At the G0W0 with spin-orbit coupling level, CaNaI₃ (Fddd) shows a calculated energy band gap of 6.02 eV.
According to r2SCAN+D4, Si₃C₂S₂ (P4₂/nmc) has a calculated energy band gap of 0.51 eV.
At the HSE level, TaAsSe (Immm) shows a calculated energy band gap of 0.00 eV.
At the HSE level, Sc₅LuTl₂Te₁₀ (Pm) shows a calculated energy band gap of 1.14 eV.
According to r2SCAN+rVV10, SnZn₂HgK₂Te₆ (C2/c) has a calculated energy band gap of 0.70 eV.
At the HSE level, MoBe₄O₇ (F-43m) shows a calculated energy band gap of 3.07 eV.
At the HSE level, CaO (P6₃/mmc) shows a calculated energy band gap of 5.43 eV. Experiment gives CaO (NaCl type, Fm-3m) a band gap of 7.0 eV (approximate value).
According to DD-r2SCANH with spin-orbit coupling, W2TeS3 (Pm) has a calculated energy band gap of 1.23 eV.
According to HSE, ZnCu₂GeTe₄ (I-4) has a calculated energy band gap of 0.54 eV.
At the HSE level, delafossite CuCoO2 (R-3m) shows a calculated energy band gap of 2.45 eV.
At the r2SCAN+rVV10 level, OsLa₆Te₂ (P-62m) shows a calculated energy band gap of 0.00 eV.
According to HSE, Al₂GaCa₃KGe₃O₁₄ (Cm) has a calculated energy band gap of 4.95 eV.
At the HSE level, Tc₂PdO₈ (P-4) shows a calculated energy band gap of 2.71 eV.
At the HSE level, NbKS₂ (P6₃/mmc) shows a calculated energy band gap of 1.36 eV.
According to PBE0, BaLa2O4 (Pnma) has a calculated energy band gap of 5.31 eV.
At the HSE level, BiCuBa₂ (Fm-3m) shows a calculated energy band gap of 0.43 eV.
According to HSE, Ta₂Zn₄O₉ (P-3c1) has a calculated energy band gap of 4.77 eV.
According to DD-r2SCANH with spin-orbit coupling, NbBi₃O₇ (P-1) has a calculated energy band gap of 3.70 eV.
At the an optimally tuned hybrid level, Sc₂Si₃O₉ (P-1) shows a calculated energy band gap of 8.05 eV.
According to r²SCAN, Cr₂C (Pnnm) (no spin) has a calculated energy band gap of 0.00 eV.
At the HSE level, Mn₃GeO₈ (Cmmm) shows a calculated energy band gap of 2.08 eV.
According to HSE, Ga₂ZnIr (P4₂nm) has a calculated energy band gap of 0.52 eV.
At the r2SCAN+D4 level, AuAgSe (Cmme) shows a calculated energy band gap of 0.00 eV.
At the r2SCAN+rVV10 level, SnCaN₂ (I-42d) shows a calculated energy band gap of 1.68 eV. As measured, SnCaN2 (R-3m) has a band gap of 2.3 eV (UV-vis diffuse reflectance).